When AgSbS2 (miargyrite, C2/c) is measured, the density is 5.19 g/cm³. orthorhombic silver antimony disulfide (AgSbS2) (space group Pmmm, No. 47) was studied in PBEsol, where its lattice constant a equals 3.508 Å, its lattice constant b equals 3.754 Å, its lattice constant c equals 7.206 Å, its density equals 5.139 g/cm³, its mean distance to the nearest neighbour equals 2.494 Å and its shortest distance from Sb to its first shell of neighbours equals 2.687 Å.

Tb6Gd2Ir5C12 (space group C2/m) was studied in PBE+U, where its lattice constant a equals 28.18 Å, its lattice constant b equals 3.636 Å, its lattice constant c equals 7.479 Å and its β of the conventional cell equals 93.30 °.

tetragonal BaBiO2Br (space group I4mm, No. 107) (under uniaxial strain of -1% in the [110] direction) was studied in PBEsol, where its lattice constant a equals 4.042 Å, its lattice constant c equals 13.55 Å, its density equals 6.872 g/cm³, its mean distance to the nearest neighbour equals 2.540 Å, its shortest distance from Bi to its first shell of neighbours equals 2.239 Å and its longest distance from Bi to its first shell of neighbours equals 2.239 Å.

rhombohedral BiSbTe3 (space group R3m, No. 160) was studied in PBE+D3(BJ), where its lattice constant a equals 4.328 Å, its lattice constant c equals 30.08 Å, its density equals 7.284 g/cm³ and its mean distance to the nearest neighbour equals 3.063 Å.

Within PBEsol, LiAlSn2O6 (space group R3) (+2.4% biaxial strain in the (0001) plane) is found to have a lattice constant a of 5.320 Å, a lattice constant c of 13.41 Å, a density of 5.566 g/cm³, a mean distance to the nearest neighbour of 1.990 Å, a shortest distance from Li to its first shell of neighbours of 2.081 Å and a longest distance from Li to its first shell of neighbours of 2.081 Å.

Within PBEsol, rhombohedral Ta2NbWC4 (space group R3m, No. 160) is found to have a lattice constant a of 3.125 Å, a lattice constant c of 30.61 Å, a density of 13.21 g/cm³, a mean distance to the nearest neighbour of 2.200 Å, a shortest distance from C to its first shell of neighbours of 2.179 Å and a longest distance from C to its first shell of neighbours of 2.235 Å.

In experiments on MgLa2TiO6 (P21/c), a = 5.564 Å (powder XRD, on the paper's own axes). Within PBE, double perovskite MgLa2TiO6 (-1.5% (001) biaxial strain) is found to have a lattice constant a of 5.496 Å, a lattice constant b of 5.568 Å, a lattice constant c of 9.711 Å, a density of 6.038 g/cm³, a mean distance to the nearest neighbour of 2.061 Å and a shortest distance from Ti to its first shell of neighbours of 1.956 Å.

Eu6CdIn (space group P-6m2) was studied in PBEsol, where its lattice constant a equals 7.117 Å, its lattice constant c equals 5.673 Å, its density equals 7.599 g/cm³ and its mean distance to the nearest neighbour equals 3.430 Å.

Within PBEsol, orthorhombic LuVIn (space group Fmm2, No. 42) (+1.5% (010) biaxial strain) is found to have a lattice constant a of 4.886 Å, a lattice constant b of 4.789 Å, a lattice constant c of 10.79 Å, a density of 8.965 g/cm³, a mean distance to the nearest neighbour of 2.890 Å and a shortest distance from Lu to its first shell of neighbours of 2.961 Å.

tetragonal Hf2ZrTiS8 (space group P-42m, No. 111) (under an applied pressure of 7.5 GPa) was studied in LDA, where its lattice constant a equals 5.967 Å, its lattice constant c equals 6.013 Å, its density equals 5.836 g/cm³, its mean distance to the nearest neighbour equals 2.398 Å, its shortest distance from Zr to its first shell of neighbours equals 2.514 Å and its longest distance from Zr to its first shell of neighbours equals 2.689 Å.

Within rev-vdW-DF2, rhombohedral Sc2Ge3Te6 (space group R3m, No. 160) is found to have a lattice constant a of 4.087 Å, a lattice constant c of 64.88 Å, a density of 5.697 g/cm³, a mean distance to the nearest neighbour of 2.836 Å, a shortest distance from Ge to its first shell of neighbours of 2.781 Å and a longest distance from Ge to its first shell of neighbours of 2.801 Å.

As measured, unstrained BiSbSe2Te (R3m) has a = 4.16, c = 29.41 Å (powder XRD of crushed crystals). rhombohedral BiSbSe2Te (space group R3m, No. 160) (+1.5% (0001) biaxial strain) was studied in PBE+D3(BJ), where its lattice constant a equals 4.234 Å, its lattice constant c equals 28.27 Å, its density equals 6.995 g/cm³, its mean distance to the nearest neighbour equals 2.920 Å, its shortest distance from Sb to its first shell of neighbours equals 2.838 Å and its longest distance from Sb to its first shell of neighbours equals 3.152 Å.

Experimentally, unstrained Ti5Ge3 (D8_8, P63/mcm) has a = 7.54, c = 5.22 Å. hexagonal Ti5Ge3 (space group P63/mcm, No. 193) (-1% (0001) biaxial strain) was studied in PBEsol, where its lattice constant a equals 7.426 Å, its lattice constant c equals 5.173 Å, its density equals 6.148 g/cm³, its mean distance to the nearest neighbour equals 2.555 Å, its shortest distance from Ge to its first shell of neighbours equals 2.545 Å and its longest distance from Ge to its first shell of neighbours equals 3.053 Å.

orthorhombic Sn2CSi5 (space group Cmm2, No. 35) was studied in r2SCAN, where its lattice constant a equals 7.618 Å, its lattice constant b equals 7.763 Å, its lattice constant c equals 5.512 Å, its density equals 3.971 g/cm³, its mean distance to the nearest neighbour equals 2.215 Å and its shortest distance from Sn to its first shell of neighbours equals 2.298 Å.

Experimentally, NaF (cubic, Fm-3m) at ambient pressure has a density of 2.79 g/cm³ (single crystal, 298 K). Experimentally, NaF (rock salt, Fm-3m) at ambient pressure has a = 4.64 Å. Within r2SCAN, rocksalt sodium fluoride (under an applied pressure of 9 GPa) is found to have a lattice constant a of 4.402 Å, a density of 3.269 g/cm³, a mean distance to the nearest neighbour of 2.201 Å, a shortest distance from F to its first shell of neighbours of 2.201 Å, a longest distance from F to its first shell of neighbours of 2.201 Å and a change in volume of -11.32 %.

MgCdZn2O4 (space group Amm2) (+2% uniaxial strain along [100]) was studied in PBE, where its lattice constant a equals 3.422 Å, its lattice constant b equals 7.923 Å, its lattice constant c equals 8.300 Å, its density equals 4.892 g/cm³, its mean distance to the nearest neighbour equals 2.021 Å and its shortest distance from Zn to its first shell of neighbours equals 1.997 Å.